First-principles data

With MACE-MPA-0 (machine-learned potential), we obtain for Au5SiSb (P4/mmm, no. 123) a cell volume per atom of 19 Å^3/atom.
Calculations on ScGaN2 (Cm, no. 8) (under uniaxial strain of -2% in the [010] direction) with PBEsol yield a cell volume per atom of 12 Å^3/atom.
With r2SCAN, we obtain for LaScN2 (Cmmm) a cell volume per atom of 15 Å^3/atom.
With MACE-MPA-0 (machine-learned potential), we obtain for zincite (zinc oxide) ((10-10) in-plane biaxial strain of -1.2%) a cell volume per atom of 12 Å^3/atom. In experiments on unstrained ZnO (P63mc), the volume is 11.90 Å³/atom (298 K, diffraction).